Calculated properties

[r²SCAN] TiSnPt2Se8, point defect Al_Pt (site 1 of 2) in a sheet, 1 in 6: lattice constant a = 3.665 Å, lattice constant b = 12.64 Å, height between the outermost atoms = 3.199 Å, mean distance from the doped site to its 6 nearest neighbours = 2.549 Å, change in area per atom = -0.638 %
[GGA-PBEsol] CaMgAg4In2 (No. 12): lattice constant a = 8.349 Å, lattice constant b = 4.734 Å, lattice constant c = 8.475 Å, density = 7.659 g/cm³, mean distance to the nearest neighbour = 2.843 Å, mean distance from Ag to its 11 nearest neighbours = 3.045 Å
[GGA-PBEsol] Cr2C (R-3m): lattice constant a = 2.759 Å, lattice constant c = 12.97 Å, density = 6.758 g/cm³, mean distance to the nearest neighbour = 1.936 Å, shortest distance between two atoms = 1.936 Å
[GGA-PBEsol] Mn2Fe3Co (No. 156): lattice constant a = 3.939 Å, lattice constant c = 4.824 Å
[r²SCAN] Rh3Cu (No. 139), point defect Ni_Cu, 1 in 8: lattice constant a = 3.744 Å, lattice constant c = 7.539 Å, mean distance from the doped site to its 12 nearest neighbours = 2.642 Å, change in volume per atom = -0.230 %
[r²SCAN] MgYAu2 (Fm-3m), In substituting for Mg, 1 in 8: lattice constant a = 6.904 Å, mean distance from the doped site to its 8 nearest neighbours = 3.062 Å, change in volume per atom = 0.379 %
[r²SCAN] hexagonal MgB2, point defect Mo_Mg, 1 in 8: lattice constant a = 3.058 Å, lattice constant c = 3.458 Å, mean distance from the doped site to its 12 nearest neighbours = 2.440 Å, change in volume per atom = -2.095 %
[r²SCAN] PdCu2Zn3 (P4/mmm): lattice constant a = 2.973 Å, lattice constant c = 8.799 Å, density = 9.172 g/cm³, mean distance to the nearest neighbour = 2.549 Å, mean distance from Pd to its 12 nearest neighbours = 2.739 Å
[HSE06] β-MgMoO4, point defect Au_Mg (site 2 of 2), 1 in 4: lattice constant a = 10.42 Å, lattice constant b = 9.187 Å, lattice constant c = 7.295 Å, mean distance from the doped site to its 6 nearest neighbours = 2.244 Å, change in volume per atom = 4.005 %
[r²SCAN] Au6AgIn3 (No. 11): lattice constant a = 8.512 Å, lattice constant b = 4.642 Å, lattice constant c = 10.51 Å, density = 13.44 g/cm³, mean distance to the nearest neighbour = 2.797 Å, β of the conventional cell = 103.6 °
[r²SCAN] Hf2Ti7MnNb2N12 (No. 107), middle pair: lattice constant a = 6.128 Å, lattice constant c = 26.03 Å, shortest distance between the two Mn atoms = 4.333 Å
[HSE06] In2TiO5 (No. 63): lattice constant a = 3.882 Å, lattice constant b = 10.59 Å, lattice constant c = 10.30 Å
[r²SCAN] Tl3NbO4 (No. 44), point defect Pb_Tl (3-fold site), 1 in 12: lattice constant a = 6.165 Å, lattice constant b = 8.355 Å, lattice constant c = 6.617 Å, mean distance from the doped site to its 3 nearest neighbours = 2.275 Å, change in volume per atom = -0.538 %
[r²SCAN] Ba2InO4 (No. 139): lattice constant a = 4.227 Å, lattice constant c = 13.27 Å, density = 6.349 g/cm³, mean distance to the nearest neighbour = 2.257 Å, shortest distance between two atoms = 2.114 Å
[r²SCAN] Mg3Pt3Al2 (No. 193): lattice constant a = 7.606 Å, lattice constant c = 5.253 Å
[r²SCAN] Hf2Al2Si2C5 (No. 160), point defect Pb_Al (3-fold site), 1 in 8: lattice constant a = 3.230 Å, lattice constant c = 44.56 Å, mean distance from the doped site to its 3 nearest neighbours = 2.111 Å, change in volume per atom = 8.108 %
[r²SCAN] NiAu2In (P4/mmm): lattice constant a = 4.052 Å, lattice constant c = 4.002 Å
[r²SCAN] Y2Pt6Si (R-3m): lattice constant a = 5.621 Å, lattice constant c = 17.39 Å, density = 14.41 g/cm³, mean distance to the nearest neighbour = 2.514 Å, mean distance from Pt to its nearest neighbour = 2.395 Å
[HSE06] BaNi2As2O8 (No. 148): lattice constant a = 4.950 Å, lattice constant c = 24.17 Å; vs experiment: a = 4.94, c = 23.43 Å (rhombohedral honeycomb layered, hexagonal setting)
[r²SCAN] purple plague (AuAl2) (No. 225), point defect Pb_Au, 1 in 16: lattice constant a = 6.045 Å, mean distance from the doped site to its 8 nearest neighbours = 2.844 Å, change in volume per atom = 1.734 %
[r²SCAN] ScCuO2 (No. 63): lattice constant a = 3.225 Å, lattice constant b = 5.586 Å, lattice constant c = 11.39 Å, density = 4.548 g/cm³, mean distance to the nearest neighbour = 1.902 Å, mean distance from Cu to its 2 nearest neighbours = 1.828 Å
[r²SCAN] chalcopyrite-type CuPN2, point defect Ir_Cu, 1 in 10: lattice constant a = 4.491 Å, lattice constant c = 7.668 Å, mean distance from the doped site to its 4 nearest neighbours = 2.137 Å, change in volume per atom = 1.057 %
[r²SCAN] K3HWOS4 (No. 31), vanadium-for-W substitution, 1 in 4: lattice constant a = 9.608 Å, lattice constant b = 6.408 Å, lattice constant c = 8.100 Å, mean distance from the doped site to its nearest neighbour = 1.636 Å, change in volume per atom = -0.605 %
[r²SCAN] La2Pd3IrSn4 (No. 21), point defect Ni_Pd (4-fold site), 1 in 9: lattice constant a = 6.423 Å, lattice constant b = 6.438 Å, lattice constant c = 10.82 Å, mean distance from the doped site to its 4 nearest neighbours = 2.540 Å, change in volume per atom = -0.768 %